Calculations on CaIn2O4 (Cmcm) (+1% biaxial strain in the (100) plane) with hybrid DFT (HSE06) yield an average volume per atom of 12.8 Å^3/atom.

Calculations on zinc-blende ZnO with r2SCAN+rVV10 yield an average volume per atom of 11.7 Å^3/atom. In the lab, ZnO (P63mc) shows a volume of 11.80 Å³/atom (diffraction).

Calculations on CuNiMg₂ (Fm3̄m, #225) with PET-OMAD-S (machine-learned potential) yield an average volume per atom of 14.3 Å^3/atom.

Calculations on Fe2NiRu5 (I4/mmm) with DFT (PBEsol) yield an average volume per atom of 12.2 Å^3/atom.

Calculations on Ta2RhAu3 (Pm) with DFT (PBEsol) yield an average volume per atom of 16.3 Å^3/atom.

Calculations on Hg₆S₃Se₂Te (P3m1, #156) with DFT (LDA) yield an average volume per atom of 27.3 Å^3/atom.

With PET-OMAD-S+D3(BJ) (machine-learned potential), we obtain for InGa3Al2P6 (C222) an average volume per atom of 20.5 Å^3/atom.

Calculations on Cu₂Rh (Fd3̄m, #227) with HSE12s yield an average volume per atom of 12.6 Å^3/atom.

Calculations on Ti7Ge (Pm-3) with MACE-MPA-0 (machine-learned potential) yield an average volume per atom of 16.3 Å^3/atom.

Calculations on C54 titanium digermanide (-1.5% uniaxial deformation along [001]) with DFT (PBEsol) yield an average volume per atom of 15.4 Å^3/atom. As measured, unstrained TiGe2 (Fddd) has a volume of 15.97 Å³/atom (diffraction).

With DFT (PBEsol), we obtain for GaCuMn (P6₃/mmc, #194) ((112̄0) plane strained biaxially by +2.4%) an average volume per atom of 13.1 Å^3/atom.

Calculations on NiHfSc (P4/nmm, #129) with PET-OMat-S (machine-learned potential) yield an average volume per atom of 19.9 Å^3/atom.

Calculations on CaLaPdZn2 (Imm2) (+1.2% biaxial strain in the (100) plane) with hybrid DFT (HSE06) yield an average volume per atom of 23.5 Å^3/atom.

With TPSSh, we obtain for BSi2P (I-42d) an average volume per atom of 15.1 Å^3/atom.

Calculations on Pt₃Nb (Pm3̄m, #221) with SCAN yield an average volume per atom of 15.2 Å^3/atom. When Pt3Nb (P21/m) is measured, the volume is 15.35 Å³/atom (diffraction).

With rVV10, we obtain for SnTi₂ZrS₈ (P2/m, #10) ((001) plane strained biaxially by -0.75%) an average volume per atom of 21.4 Å^3/atom.

With rVV10, we obtain for Cd4Cl3FAt4 (I-42m) an average volume per atom of 29.5 Å^3/atom.

Calculations on SnLa₃N (Imm2, #44) with DFT (PBEsol) yield an average volume per atom of 27.4 Å^3/atom.

With DFT (r2SCAN), we obtain for InRbO₂ (R3̄m, #166) an average volume per atom of 15.6 Å^3/atom.

Calculations on PbMn₄Ba₂Ge₃ (Amm2, #38) with SOGGA yield an average volume per atom of 20.8 Å^3/atom.

With DFT (r2SCAN), we obtain for IrBaGe (P4/nmm, #129) ((001) plane strained biaxially by -1.5%) an average volume per atom of 29.0 Å^3/atom.

With DFT (r2SCAN), we obtain for Cu₂SrO₂ (I4₁/amd, #141) (-0.8% uniaxial deformation along [110]) an average volume per atom of 14.5 Å^3/atom.

Calculations on Fe₃Cd₂Si (R3̄m, #166) with hybrid DFT (HSE06) yield an average volume per atom of 15.4 Å^3/atom.

Calculations on NbAs2 (C2/m) (-3% biaxial strain in the (100) plane) with DFT (r2SCAN) yield an average volume per atom of 17.4 Å^3/atom. As measured, unstrained NbAs2 (C2/m) has a volume of 18.01 Å³/atom (295 K, diffraction).